Computed values

DFT-r2SCAN run on PdPtSe2 in P42/m finished: computed smallest direct gap = 0.10 eV
DFT-r2SCAN run on Ga3 Zr2 in Fdd2, orthorhombic finished: magnetization M = 0.0 μ_B/atom
DFT-PBE run on La1 Ni2 in P6/mmm, hexagonal finished: magnetization M = 0.0 μ_B/atom
AFQMC on cohesion (against r²SCAN) run on N3 P1 Si1 in P2_1, monoclinic finished: AFQMC correction to the cohesive energy = 0.05 eV per atom
DFT-HSE06 run on Cu3 O4 in P2_1/c, monoclinic finished: V/N = 10 Å³/atom
optB86b-vdW run on 1T-Nb2CS2 finished: ρ = 5.46 g/cm³, DOS at the Fermi level = 0.28 per eV per atom
DFT-HSE06 run on Ca1 O6 Te1 Zr1 in P321, trigonal finished: computed smallest direct gap = 5.16 eV
DFT-r2SCAN run on In1 Lu2 Pt2 in P4/mbm, tetragonal finished: computed band gap E_g = 0.0 eV
DFT-r2SCAN run on TiO2 in Pbcn finished: ρ = 4.28 g/cm³, crystal binding energy relative to isolated atoms = 6.77 eV per atom; vs observed: TiO2 (phase not stated): cohesive energy = 1913 kJ/mol, or 6.609 eV per atom (atomisation enthalpy at 298 K); TiO2 (rutile, P42/mnm): density = 4.25 g/cm³ (synthetic)
DFT-r2SCAN run on KLiSe in P4/nmm finished: E_f = -1.4 eV per atom
r²SCAN+rVV10 run on KLiS·3H2O in R3, rhombohedral finished: E_f = -1.1 eV per atom
DFT-PBE run on Ni2Be3B2 in C2/c finished: E_f = -0.2 eV per atom
DD-r²SCANH with spin-orbit coupling run on NaLiBa2F6 in P21/c finished: excess of the smallest direct bandgap over the fundamental bandgap at the DD-r2SCANH level = 0.00 eV
DFT-PBE run on Rh1 Zn2 in Cmcm, orthorhombic finished: magnetization M = 0.0 μ_B/atom
DFT-HSE06 run on Mg3 Ni1 O4 in Pm-3m, cubic finished: site magnetic moment (max.) = 1.67 μB, saturation magnetization = 0.00 T, FM stabilisation energy against the most favourable competing order = -135 meV per magnetic atom
DFT-r2SCAN run on DyRhGe2 in Immm finished: ρ = 9.11 g/cm³, energy relative to competing phases = -15 meV per atom, DOS at the Fermi level = 0.25 per eV per atom
DFT-r2SCAN run on ordered Zr0.75Ti0.25Ni3 in P-6m2, hexagonal finished: V/N = 12 Å³/atom
DFT-PBE run on Ni2NbAl in Fm-3m finished: bulk modulus K = 183 GPa
DFT-r2SCAN run on MoNiSi in Imma finished: ρ = 8.32 g/cm³, energy relative to competing phases = 23 meV per atom, crystal binding energy relative to isolated atoms = 5.47 eV per atom, DOS at the Fermi level = 0.61 per eV per atom
DFT-r2SCAN run on P1 Pt1 Y1 in P6_3/mmc, hexagonal finished: modulus of rigidity = 55 GPa, Young's modulus (Y) = 146 GPa
DFT-r2SCAN run on La4 Rh3 in I-43d, cubic finished: V/N = 26 Å³/atom; vs observed: volume = 25.70 Å³/atom (diffraction)
r²SCAN+U run on CoTa2O6 in C2/c (remark: the magnetic order is undecided) finished: magnetization M = 0.3 μ_B/atom
r²SCAN+U run on F8 Mn3 in C2, monoclinic finished: E_f = -2.8 eV per atom
r²SCAN+rVV10 run on triniobium octachloride (Nb3Cl8) in P3m1, trigonal finished: V/N = 22 Å³/atom